LaYSe4 in C2/m was studied in LDA (remark: doubtful: it includes the strain energy of another functional's geometry), where its ΔHf equals -1.6 eV/atom.

Ba3MgAg2 in P4/mmm was studied in r2SCAN+SOC, where its cell volume per atom equals 37 Å3/atom.

ScSeF in C2/m was studied in SG4, where its calculated energy band gap equals 1.6 eV.

Within PET-OMAD-S (machine-learned potential), InGaN2 in R-3m ((10-10)-plane biaxial strain: +1.6%) is found to have a ΔE vs. the undeformed cell of 5.705 meV atom⁻¹ and a half-trace of the in-plane stress tensor (compression negative) of 5.163 GPa.

Within HSE06, LiCaTeI in R3m is found to have a calculated minimum vertical band gap of 3.818 eV.

Within PET-OMat-S (machine-learned potential), Zr3Zn in Pm-3m is found to have a cell volume per atom of 21 Å3/atom.

Ti2Ru3Sb2 in R3m was studied in PBEsol, where its elastic stiffness c13 equals 129.9 GPa, its elastic stiffness c33 equals 312.2 GPa, its elastic stiffness c44 equals 82.79 GPa, its Voigt-Reuss-Hill Poisson ratio ν_VRH equals 0.301, its longitudinal wave speed cL in a polycrystal equals 5.849 km s⁻¹ and its speed of sound (shear waves, polycrystal) equals 3.118 km s⁻¹.

Within PBEsol+SOC, CrWMo2Pt8 in I4/mmm (remark: doubtful: it includes the strain energy of another functional's geometry) is found to have a ΔE_mix vs. P4/mmm WMoPt4 and P4/mmm CrMoPt4 of -5.907 meV atom⁻¹.

zirconium germanate (ZrGeO4) in I41/amd ((001)-plane biaxial strain: +1%) was studied in optB88-vdW, where its cell volume per atom equals 12 Å3/atom. When unstrained ZrGeO4 (I41/a) is measured, the volume is 10.41 Å³/atom (diffraction).

In3AuAs4 in I-42m was studied in r2SCAN+SOC, where its electronic DOS in a window of about ±0.2 eV centered on the Fermi energy equals 0.503 states/eV per atom.

Within HSE06, Ca2MoInN in P4/mmm is found to have a cell volume per atom of 21 Å3/atom.

cesium dichlorobromide (CsBrCl2) in R-3m was studied in HSE06, where its lowest zone-center optical phonon frequency (negative if imaginary) equals 45.49 1/cm.

NiCu3Ag2 in P-3m1 (+2% strain applied along the [0001] axis) was studied in r2SCAN, where its length of lattice vector a equals 2.676 angstrom, its unit-cell edge length c equals 13.03 angstrom, its calculated density equals 9.557 g/cc, its average nearest-neighbor distance equals 2.580 angstrom, its minimum first-shell coordination distance d_min of Ag equals 2.676 angstrom and its maximum distance from Ag to its first-shell neighbors equals 2.761 angstrom.

Within HSE06, GeSiC in P3m1 (at a pressure of 9 GPa) is found to have a calculated energy band gap of 0.0 eV.

Within HSE06, VAu4 in I4/mmm is found to have a bulk modulus K of 160 GPa.

Within optB88-vdW, YIr2Sn in I4/mmm is found to have a calculated energy band gap of 0.0 eV.

Within r2SCAN, tetragonal yttrium dicarbide (-1% strain applied along the [110] axis) is found to have a cell volume per atom of 14 Å3/atom. In the lab, unstrained YC2 (I4/mmm) shows a volume of 13.95 Å³/atom (diffraction).

Within HSE06, NbW2 in Cmme is found to have an electronic DOS in a window of about ±0.2 eV centered on the Fermi energy of 0.399 states/eV per atom.

InGa6As5Sb2 in Imm2 (at a pressure of 3 GPa) was studied in PBEsol, where its cell volume per atom equals 24 Å3/atom.

Within r2SCAN+SOC, Mg2Er in I41/amd is found to have an electronic DOS in a window of about ±0.4 eV centered on the Fermi energy of 1.730 states/eV per atom, a max. atomic spin moment ms of 2.661 μB and a largest single-atom μ_orb (magnitude) of 1.105 μB. Experiment gives Mg2Er (P63/mmc) an ordered moment of 7.6 μB (for Er, 3.7 K, neutron powder diffraction).

V2Sn in I4/mmm ((100)-plane biaxial strain: -1%) was studied in r2SCAN, where its lowest zone-center optical phonon frequency (negative if imaginary) equals 185.8 1/cm.

Within PBEsol, Ga6N2P3As in P3m1 is found to have a cell volume per atom of 17 Å3/atom.

BaPt4Cd in F-43m was studied in r2SCAN, where its cell volume per atom equals 20 Å3/atom.

Ti2Zr2GeSi in P4mm was studied in HSE06, where its ΔHf equals -0.5 eV/atom.